Within r²SCAN, the yttrium copper telluride Y₄CuTe in Pnma, No. 62 is found to have a principal EFG component Vzz at the Cu site of 3.02 ×10²¹ V/m², an electric field gradient asymmetry η at the copper nucleus of 0.44, a magnitude of e²qQ/h at the Cu site of 16.1 MHz, a position of the highest-frequency peak in the copper NQR spectrum of 8.28 MHz, a principal EFG component Vzz at the Te site of -10.5 ×10²¹ V/m² and an electric field gradient asymmetry η at the tellurium nucleus of 0.54.
Within r2SCAN+rVV10, C₁₁H₁₁Cl₂N₃O₃ in P1̄, No. 2 is found to have a me* (DOS) of 6.1 m₀, an electron effective density of states (Nc) at room temperature of 3.8e+20 per cm³, a ΔE to next CB of 0.04 eV, an effective mass of holes of 3.0 m₀, a density of states effective mass of holes of 5.2 m₀ and a valence-band effective DOS at room temperature of 3e+20 per cm³.
Within r²SCAN, the strontium copper neptunium oxide Sr₂CuNpO₆ in C2/m, No. 12 is found to have a Cu–O nearest-neighbor distance of 1.96 Å, a Np–O nearest-neighbor distance of 1.98 Å and a Sr–O nearest-neighbor distance of 2.48 Å.
CsOS₂V₂ in P4/mmm, No. 123 was studied in r²SCAN, where its volume per atom equals 20 A^3/atom.
the potassium europium bromide K₆EuBr₈ in Fm3̄m, No. 225 was studied in r2SCAN+rVV10, where its Eu–Br nearest-neighbor distance equals 3.02 Å and its K–Br nearest-neighbor distance equals 3.26 Å.
mullite-type Mn₂O₅Y was studied in HSE06, where its maximum absolute site-projected moment within Mn spheres equals 3.27 μ_B. Experimentally, Mn2O5Y (phase not stated) has an ordered moment of 3.25 μB (for Mn, 4.2 K, Mn3+ site, helical order, neutron diffraction).
Sc₅SnBi₄ intermetallic in I4/m, No. 87 was studied in r2SCAN+rVV10, where its abs. cross section per particle volume (small sphere in water, 400–700 nm) equals 13 μm²/μm³ and its abs. cross section per particle volume (small sphere in water, 700–1350 nm) equals 6.4 μm²/μm³.
the lutetium boride LuB₁₂ in Fm3̄m, No. 225 was studied in r²SCAN, where its shear modulus of elasticity equals 209 GPa, its E equals 480 GPa, its Poisson's coefficient ν equals 0.14, its mass per unit volume equals 4.91 g/cm^3, its bulk modulus equals 225 GPa and its universal elastic anisotropy (AU) equals 0.27. When LuB12 (Fm-3m) is measured, the density is 4.868 g/cm³ (UB12 type) and the bulk modulus is 224.9 GPa (experimental value quoted from Czopnik et al.).
the zinc nickel vanadium oxide Zn₂NiV₃O₈ in C2, No. 5 was studied in HSE06, where its maximum absolute site-projected moment within Ni spheres equals 1.69 μ_B and its maximum absolute site-projected moment within V spheres equals 1.48 μ_B.
Ti3Ru5P4 in Pm was studied in r²SCAN, where its unscreened plasma energy of the conduction electrons equals 1.63 eV, its lowest principal unscreened plasma frequency equals 0.89 eV, its lowest plasmon energy ħω_pl equals 23.07 eV, its solar energy absorption of an opaque layer equals 44 %, its daylight transmittance of a 10 nm film equals 15 % and its width of the energy range where the principal components of Re ε differ in sign equals 0.00 eV.
C₂₀H₁₈N₂O₂S₂ in P1̄, No. 2 was studied in r2SCAN+rVV10, where its number of 2p electrons per carbon atom in filled states equals 2.7, its centre of gravity of the occupied C 2p states with respect to the top of the valence band equals -5.49 eV, its number of 1s electrons per hydrogen atom in filled states equals 0.6, its centre of gravity of the occupied H 1s states with respect to the top of the valence band equals -6.30 eV, its number of 2p electrons per oxygen atom in filled states equals 4.6 and its centre of gravity of the occupied O 2p states with respect to the top of the valence band equals -3.67 eV.
Within r²SCAN, Ag₅Zn₂Ga₂ intermetallic in P1̄, No. 2 is found to have an abs. cross section per particle volume (small sphere in water, 400–700 nm) of 11 μm²/μm³ and an abs. cross section per particle volume (small sphere in water, 700–1350 nm) of 2.2 μm²/μm³.